Calculated properties

When CdInSbTe (space group R3m, no. 160) is calculated with G0W0 with the Wannier-Mott model (from r2SCAN) (remark: with the binding by the Wannier-Mott model), the computed optical band gap (G0W0-BSE) is 0.69 eV and the lowest direct exciton energy (G0W0+BSE) is 0.69 eV.

We ran G0W0 with the Wannier-Mott model (from r2SCAN) on Zn$_3$SeS$_2$ (space group Cc, no. 9) (remark: with the binding by the Wannier-Mott model) and found that its computed optical band gap (G0W0-BSE) is 3.32 eV and its lowest direct exciton energy (G0W0+BSE) is 3.32 eV.

When CdSiAsP (space group Cc) is calculated with G0W0 with the Wannier-Mott model (from r2SCAN) (remark: with the binding by the Wannier-Mott model), the computed optical band gap (G0W0-BSE) is 1.90 eV and the lowest direct exciton energy (G0W0+BSE) is 1.90 eV.

We ran G0W0 with the Bethe-Salpeter equation (from r2SCAN) on Na$_2$Se$_2$O$_7$ (space group P$\bar{1}$, no. 2) (remark: estimated for the indirect exciton, with the direct one at 5.00 eV) and found that its computed optical band gap (G0W0-BSE) is 4.87 eV.

When HgCd$_2$O$_3$ (space group R$\bar{3}$m, no. 166) is calculated with G0W0 with the Wannier-Mott model (from r2SCAN) (remark: estimated for the indirect exciton, with the direct one at 1.37 eV, and with the binding by the Wannier-Mott model), the computed optical band gap (G0W0-BSE) is 1.21 eV.

When YAlSe$_3$ (space group P2$_1$/c, no. 14) is calculated with G0W0 with the Bethe-Salpeter equation (from r2SCAN) (remark: estimated for the indirect exciton, with the direct one at 3.07 eV), the computed optical band gap (G0W0-BSE) is 3.00 eV.

When YHfF$_7$ (space group P2$_1$, no. 4) is calculated with G0W0 with the Bethe-Salpeter equation (from r2SCAN), the computed optical band gap (G0W0-BSE) is 9.51 eV, the lowest direct exciton energy (G0W0+BSE) is 9.56 eV and the computed electron–hole binding energy counted in the optical gap E$_{opt}$ is 2.19 eV.

We ran G0W0 with the Bethe-Salpeter equation (from r2SCAN) on Ba$_3$Sc$_2$O$_6$ (space group I4/mmm, no. 139) and found that its computed optical band gap (G0W0-BSE) is 3.25 eV, its lowest direct exciton energy (G0W0+BSE) is 3.25 eV and its computed electron–hole binding energy counted in the optical gap E$_{opt}$ is 0.55 eV.

We ran G0W0 with the Bethe-Salpeter equation (from r2SCAN) on ordered inverse spinel Zn$_2$SnO$_4$ (space group P4$_1$22, no. 91) and found that its computed optical band gap (G0W0-BSE) is 3.51 eV, its lowest direct exciton energy (G0W0+BSE) is 3.52 eV and its computed electron–hole binding energy counted in the optical gap E$_{opt}$ is 0.20 eV.

When Li2CO3 (C2/c) is measured, the optical gap is 7.5 eV (roughly, between 7.1 and 7.6 eV by the onset's assumed shape, at 295 K, by reflection electron energy loss spectroscopy). We ran G0W0 with the Bethe-Salpeter equation (from r2SCAN) on monoclinic Li$_2$CO$_3$ (remark: estimated for the indirect exciton, with the direct one at 6.18 eV) and found that its computed optical band gap (G0W0-BSE) is 6.04 eV.